{"compound": "Ir2CuZn", "space_group": "P4mm", "system": "-0.75% uniaxial strain along [100]", "method": "DFT-PBEsol", "volume per atom [Å³/atom]": 13.3}
{"compound": "ZrS2", "space_group": "P63mc", "method": "MACE-MPA-0+D3(BJ) (machine-learned potential)", "volume per atom [Å³/atom]": 22.4}
{"compound": "Ag2HgBr2I2", "space_group": "P1", "system": "+1.5% biaxial strain in the (010) plane", "method": "DFT-PBEsol", "volume per atom [Å³/atom]": 33.7}
{"compound": "Mg2CoAg", "space_group": "P4/mmm", "method": "DFT-r2SCAN", "remark": "doubtful: a missing or small moment may come from starting with too little spin, or none", "volume per atom [Å³/atom]": 15.5}
{"compound": "intermetallic ScZrRuFe", "space_group": "F-43m", "system": "-1.5% isotropic strain within the (001) plane", "method": "DFT-PBEsol", "volume per atom [Å³/atom]": 15.3}
{"compound": "beryllium magnesium telluride (BeMg3Te4)", "space_group": "I-42m", "method": "DFT-r2SCAN", "volume per atom [Å³/atom]": 30.7}
{"compound": "zircon-type bismuth vanadate", "measured": "volume = 14.63 Å³/atom (diffraction)", "method": "DFT-PBEsol", "volume per atom [Å³/atom]": 14.3}
{"compound": "monoclinic hafnium oxide", "measured": "volume = 11.53 Å³/atom (diffraction)", "method": "PET-MAD-S 1.6 (machine-learned potential)", "volume per atom [Å³/atom]": 11.6}